{"formula": "Sn2VSe6", "case": "sheet, +3% biaxial strain in its plane", "xc": "GGA-PBE", "work function [eV]": 5.77}
{"formula": "InGaSe2Te", "sg": "Cm", "xc": "optB88-vdW", "density of states within about 0.2 eV of the Fermi level [states/eV per atom]": 0.206}
{"formula": "Ca2CuFeO4", "sg": "P4/mmm", "case": "+3.6% biaxial strain in the (001) plane", "xc": "PBE+rVV10L", "density of states within about 0.2 eV of the Fermi level [states/eV per atom]": 0.262, "spin polarisation near the Fermi level [%]": -43.26, "largest spin moment on one atom [μB]": 3.193, "energy relative to the unstrained cell [meV/atom]": 34.64, "mean in-plane stress, positive in tension [GPa]": 12.26}
{"formula": "Ni3IrGe2Si2", "sg": "Pm, No. 6", "xc": "GGA-PBE", "density of states within about 0.2 eV of the Fermi level [states/eV per atom]": 0.287}
{"formula": "TiSiO4", "sg": "I41md", "case": "-1.5% biaxial strain in the (100) plane", "xc": "GGA-PBEsol", "hole mass (harmonic mean over directions) [m_e]": 1.630}
{"formula": "Pt3Zn3AlPb", "sg": "Amm2", "xc": "PW91", "density of states within about 0.2 eV of the Fermi level [states/eV per atom]": 0.278}
{"formula": "TiLa3O6", "sg": "P-62m, No. 189", "xc": "GGA-PBEsol", "volume [Å³/atom]": 19.8}
{"formula": "BeSeO4", "sg": "I-4, No. 82", "xc": "GW (G₀W₀@PBE)", "computed smallest direct gap [eV]": 7.738}
{"formula": "In4N2PSb", "sg": "Cm, No. 8", "case": "+1% biaxial strain in the (001) plane", "xc": "r²SCAN", "volume [Å³/atom]": 22.4}
{"formula": "Zn2CdMgS4", "sg": "Cm, No. 8", "xc": "MACE-MPA-0 (machine-learned potential)", "formation energy [eV/atom]": -0.91}
{"formula": "Sn2Au3Pd3", "sg": "Amm2, No. 38", "xc": "WC", "density of states within about 0.2 eV of the Fermi level [states/eV per atom]": 0.456}
{"formula": "LuLi2", "sg": "Fd-3m, No. 227", "case": "on the lattice of Li2La", "xc": "GGA-PBEsol", "density of states within about 0.2 eV of the Fermi level [states/eV per atom]": 0.887}
{"formula": "NiCo3C2", "sg": "Pm, No. 6", "case": "+2.4% biaxial strain in the (001) plane, other dimensions held", "xc": "RPBE", "density of states within about 0.2 eV of the Fermi level [states/eV per atom]": 0.756, "energy relative to the unstrained cell [meV/atom]": 17.36, "mean in-plane stress, positive in tension [GPa]": 10.82}
{"formula": "zincblende GaN", "sg": "F-43m, No. 216", "xc": "WC", "computed smallest direct gap [eV]": 1.627, "measured": "band gap = 3.23 eV (β, 300 K, direct)"}
{"formula": "SiS2", "sg": "P2_1/c, No. 14", "xc": "PBE+D3(BJ)", "volume [Å³/atom]": 22.3, "measured": "SiS2 (I-42d): volume = 21.34 Å³/atom (diffraction)"}
{"formula": "Sc2Se3", "sg": "Pnma, No. 62", "case": "+1% biaxial strain in the (100) plane", "xc": "r²SCAN", "hole mass (harmonic mean over directions) [m_e]": 0.498, "energy relative to the unstrained cell [meV/atom]": 1.587, "mean in-plane stress, positive in tension [GPa]": 1.276}
{"formula": "In4YN5", "sg": "I4/mmm, No. 139", "xc": "DFT-LDA", "remark": "doubtful: it includes the strain energy of another functional's geometry", "formation energy [eV/atom]": -0.44}
{"formula": "ordered Si0.75Ge0.25O2", "sg": "Pmmm, No. 47", "case": "+0.5% uniaxial strain along [100]", "xc": "GGA-PBEsol", "volume [Å³/atom]": 8.3}
{"formula": "GaIn2PAs2", "sg": "Imm2, No. 44", "xc": "r²SCAN", "lowest optical phonon at the zone centre (negative if imaginary) [cm⁻¹]": 53.00}
{"formula": "ScCuCl2Br2", "sg": "Cm, No. 8", "xc": "PET-MAD-S 1.6+D3(BJ) (machine-learned potential)", "remark": "without LO-TO splitting", "highest zone-center phonon frequency [cm-1]": 324}
{"formula": "ZnAgMn6N2", "sg": "P4/mmm, No. 123", "xc": "DFT-LDA", "volume [Å³/atom]": 10.5}
{"formula": "ordered Sn0.5Ge0.5", "sg": "P6_3mc, No. 186", "case": "-1.2% biaxial strain in the (11-20) plane", "xc": "GGA-PBE", "lattice constant a [Å]": 4.357, "lattice constant c [Å]": 7.105, "density [g/cm³]": 5.392, "mean distance to the nearest neighbour [Å]": 2.667, "shortest distance from Ge to its first shell of neighbours [Å]": 2.667, "longest distance from Ge to its first shell of neighbours [Å]": 2.678}
{"formula": "Ta5HfC6", "sg": "C2/m, No. 12", "case": "+0.75% shear strain between [010] and [001]", "xc": "GGA-PBE", "density of states within about 0.4 eV of the Fermi level [states/eV per atom]": 0.300, "energy relative to the unstrained cell [meV/atom]": 0.439, "shear stress [GPa]": 1.642}
{"formula": "NiRb2Te2", "sg": "Immm, No. 71", "case": "+3% shear strain between [100] and [010]", "xc": "PET-MAD-S 1.6 (machine-learned potential)", "remark": "without LO-TO splitting", "highest zone-center phonon frequency [cm-1]": 245}
{"formula": "Ti2NbHfSi4", "sg": "Pmmm, No. 47", "xc": "PET-MAD-S 1.6 (machine-learned potential)", "volume [Å³/atom]": 15.6}
{"formula": "ordered Sn0.25Si0.25Ge0.5", "sg": "Pmm2, No. 25", "xc": "r²SCAN", "formation energy [eV/atom]": 0.09}
{"formula": "D022 Al3Mo", "case": "+1.6% uniaxial strain along [110]", "xc": "GGA-PBE", "volume [Å³/atom]": 15.3, "measured": "unstrained Al3Mo (Cm): volume = 15.11 Å³/atom (diffraction)"}
{"formula": "Cu4S2TeSe", "sg": "P-6m2, No. 187", "xc": "r²SCAN", "density of states within about 0.2 eV of the Fermi level [states/eV per atom]": 0.684}
{"formula": "ordered Ta0.2Nb0.8N", "sg": "P-6m2, No. 187", "case": "+2.4% biaxial strain in the (11-20) plane, other dimensions held", "xc": "GGA-PBE", "remark": "doubtful", "density of states within about 0.2 eV of the Fermi level [states/eV per atom]": 0.081}
{"formula": "ordered Sc0.8Ga0.2N", "sg": "R3m, No. 160", "xc": "PET-MAD-S 1.6+D3(BJ) (machine-learned potential)", "formation energy [eV/atom]": -1.65}
{"formula": "Pb2FeSrS6", "sg": "I-42m, No. 121", "xc": "GGA-PBEsol", "computed band gap [eV]": 0.00}
{"formula": "B27 TiSi", "xc": "r²SCAN", "density of states within about 0.2 eV of the Fermi level [states/eV per atom]": 0.258}